Calculated properties

Within PBEsol, Cd₃Ni₃Te₄ [Pm, #6] is found to have a mean atomic volume of 22.1 Å3/atom. Within PBE, Al₂InP₃ [Pmm2, #25] (+2% axial strain in the [010] direction) is found to have a mean atomic volume of 22.7 Å3/atom. ordered ZnS₀.₅Se₀.₅ [P-4m2, #115] (-1.5% biaxial strain parallel to (110)) was studied in Stillinger-Weber (force field), where its mean atomic volume equals 21.2 Å3/atom. Within MACE-MPA-0 (machine-learned potential), HfMg₇ [Fm-3m, #225] is found to have a mean atomic volume of 22.7 Å3/atom. Zn2SeTe [R3m] (-2% uniaxial strain along [0001]) was studied in Stillinger-Weber (force field), where its mean atomic volume equals 25.4 Å3/atom. Within LDA+U, ordered Hf₀.₅Zr₀.₅O₂ [Pmmn, #59] (external pressure of 8 GPa) is found to have a mean atomic volume of 10.4 Å3/atom. ordered Hg₀.₂Cd₀.₄Zn₀.₄S [R3m, #160] (+1% biaxial strain parallel to (0001)) was studied in Stillinger-Weber (force field), where its mean atomic volume equals 23.0 Å3/atom. When unstrained Sr5Si3 (I4/mcm) is measured, the volume is 32.17 Å³/atom (298 K, diffraction). Within PBE, Sr5Si3 [I4/mcm] (+0.5% biaxial strain in the (001) plane) is found to have a mean atomic volume of 32.6 Å3/atom.